At the PBEsol level, Pt₂PdFe₉ (space group No. 123) shows an energy of formation of 0.01 eV per atom.
At the MACE-MPA-0 (machine-learned potential) level, BaIrGeO6 (space group P312) (+2% biaxial strain in the (0001) plane) shows an energy relative to the unstrained cell of 6.916 meV/atom and a mean in-plane stress, positive in tension of 3.617 GPa.
According to r²SCAN, Ag₃AuCd₂O₈ (space group No. 2) (biaxial ε∥ = -1.2%, (010) plane) has a volume of 12.4 Å³ per atom.
At the SOGGA11 level, orthorhombic NiGe (space group Pnma) shows a density of states within about 0.2 eV of the Fermi level of 0.326 states/eV per atom.
At the SevenNet-l3i5 (machine-learned potential) level, Cu₃SbS₄ (space group No. 215) (biaxial ε∥ = -2%, (110) plane) shows a volume of 20.8 Å³ per atom. In experiments on unstrained Cu3SbS4 (I-42m), the volume is 19.55 Å³/atom (diffraction).
At the B1WC level, Al₅GaPAs₂Sb₃ (space group No. 8) shows a theoretical smallest direct gap of 1.413 eV.
At the r2SCAN-L level, TaNbCo4Mo2 (space group P-4m2) shows a density of states within about 0.2 eV of the Fermi level of 1.343 states/eV per atom.
According to rVV10+U, Gd₂Rh₃Al (space group No. 166) has a density of states within about 0.2 eV of the Fermi level of 0.470 states/eV per atom, a spin polarisation near the Fermi level of 12.69 % and a largest spin moment on one atom of 7.138 μB.